Computed values

PET-MAD-S 1.6 (machine-learned potential) predicts that K2SnZn2Te4 (space group #12) (remark: without LO-TO splitting) has a highest zone-center phonon of 195 cm-1.

GGA-PBEsol predicts that Li2TlSbBr6 (space group #148) (remark: without LO-TO splitting) has a highest zone-center phonon of 259 cm-1.

HSE06 hybrid DFT gives NbRuO4 (space group Cmmm) (remark: doubtful: the cells may be in different spin or electronic states, so their differences needn't come from the stated change; without LO-TO splitting) a highest zone-center phonon of 772 cm-1.

GGA-PBEsol predicts that YLaNi4Ga2 (space group #187) (remark: without LO-TO splitting) has a highest zone-center phonon of 254 cm-1.

GGA-PBEsol gives NaBrF4 (space group I-4) (remark: without LO-TO splitting) a highest zone-center phonon of 526 cm-1.

r2SCAN meta-GGA predicts that CuMn2InS4 (space group #121) (using the CuMn2InSe4 cell parameters) (remark: without LO-TO splitting) has a highest zone-center phonon of 262 cm-1.

r2SCAN meta-GGA predicts that Rb3LuCl6 (space group #148) (remark: without LO-TO splitting) has a highest zone-center phonon of 273 cm-1.

PET-OMAD-S+D3(BJ) (machine-learned potential) gives C2HgN2S2 (space group #12) (at 2 gigapascals) (remark: without LO-TO splitting) a highest zone-center phonon of 2086 cm-1. Experimentally, C2HgN2S2 (C2/m) at ambient pressure has a highest zone-centre phonon of 2112 cm⁻¹ (Raman spectroscopy).

PET-MAD-S 1.6 (machine-learned potential) predicts that AgCu2VSe4 (space group #111) (remark: without LO-TO splitting) has a highest zone-center phonon of 331 cm-1.

GGA-PBEsol gives Ba4GeP (space group #123) (remark: without LO-TO splitting) a highest zone-center phonon of 190 cm-1.

PET-MAD-S 1.6 (machine-learned potential) predicts that Sr4Te3 (space group #166) (uniaxially strained by +2% along [11-20]) (remark: without LO-TO splitting) has a highest zone-center phonon of 163 cm-1.

r2SCAN meta-GGA gives cubic boron monoarsenide (uniaxially strained by -3% along [001]) (remark: without LO-TO splitting) a highest zone-center phonon of 710 cm-1. Experiment gives unstrained BAs (zinc blende, F-43m) a highest zone-centre phonon of 698 cm⁻¹ (single crystal, 294 K, Raman spectroscopy).

GGA-PBEsol predicts that SiGe9 (space group #8) (remark: without LO-TO splitting) has a highest zone-center phonon of 382 cm-1.

PET-OMat-S (machine-learned potential) predicts that MnP-type palladium monosilicide (remark: without LO-TO splitting) has a highest zone-center phonon of 359 cm-1.

optB88-vdW gives ScAuSe2 (space group R3m) (remark: without LO-TO splitting) a highest zone-center phonon of 269 cm-1.

r2SCAN meta-GGA predicts that Sc2ZnAl3 (space group #166) (+0.75% (0001) biaxial strain) (remark: without LO-TO splitting) has a highest zone-center phonon of 438 cm-1.

GGA-PBEsol predicts that Ga2Al2As3Sb (space group #5) (-3% (001) biaxial strain) (remark: without LO-TO splitting) has a highest zone-center phonon of 369 cm-1.

SevenNet-l3i5 (machine-learned potential) predicts that Sr2Co2GaGe (space group #99) (using the Sr2Ir2GaGe cell parameters) (remark: doubtful: it relaxed to a cell whose proportions differ from the given one's by over 8%; without LO-TO splitting) has a highest zone-center phonon of 243 cm-1.

SevenNet-0 (machine-learned potential) predicts that scheelite-type scandium orthovanadate (space group #88) (remark: without LO-TO splitting) has a highest zone-center phonon of 781 cm-1. Experiment gives ScVO4 (I41/a) a highest zone-centre phonon of 826.1 cm⁻¹ (powder, Raman).

r2SCAN meta-GGA predicts that TiRu2 (space group #227) (remark: doubtful; without LO-TO splitting) has a highest zone-center phonon of 319 cm-1.

GGA-PBEsol gives WRu2Ag (space group #40) (remark: without LO-TO splitting) a highest zone-center phonon of 252 cm-1.

GGA-PBEsol predicts that CdY3N (space group #221) (remark: without LO-TO splitting) has a highest zone-center phonon of 372 cm-1.

rVV10 predicts that ZnBiI (space group #63) (+1.6% strain along [001], no Poisson relaxation) (remark: without LO-TO splitting) has a highest zone-center phonon of 174 cm-1.

PET-OMat-S (machine-learned potential) gives SrCaSb4 (space group #2) (+0.5% (001) biaxial strain) (remark: without LO-TO splitting) a highest zone-center phonon of 156 cm-1.

r2SCAN meta-GGA predicts that CsAgC2 (space group #123) (remark: without LO-TO splitting) has a highest zone-center phonon of 2010 cm-1. As measured, CsAgC2 (P42/mmc) has a highest zone-centre phonon of 1965 cm⁻¹ (powder, Raman).

r2SCAN meta-GGA predicts that Cs4AgI3 (space group #65) (at 8 gigapascals) (remark: without LO-TO splitting) has a highest zone-center phonon of 143 cm-1.

PET-MAD-S 1.6 (machine-learned potential) predicts that disodium hexafluorozirconate (Na2ZrF6) (space group #189) (remark: without LO-TO splitting) has a highest zone-center phonon of 503 cm-1.

Stillinger-Weber (force field) predicts that Cd3HgS3Te (space group #160) (remark: without LO-TO splitting) has a highest zone-center phonon of 360 cm-1.

HSE06 hybrid DFT gives Zr2RuSi2 (space group Immm) (+1% uniaxial strain along [001]) (remark: without LO-TO splitting) a highest zone-center phonon of 443 cm-1.

HSE06 hybrid DFT gives L12 TiAl3 (space group Pm-3m) (+1.5% shear strain between [110] and [001]) (remark: without LO-TO splitting) a highest zone-center phonon of 358 cm-1.

GGA-PBEsol gives Ni3Ag3Sn2 (space group #187) (remark: without LO-TO splitting) a highest zone-center phonon of 214 cm-1.

HSE06 hybrid DFT gives Be3MgSeTe3 (space group #160) (-2.4% strain along [0001], no Poisson relaxation) (remark: without LO-TO splitting) a highest zone-center phonon of 563 cm-1.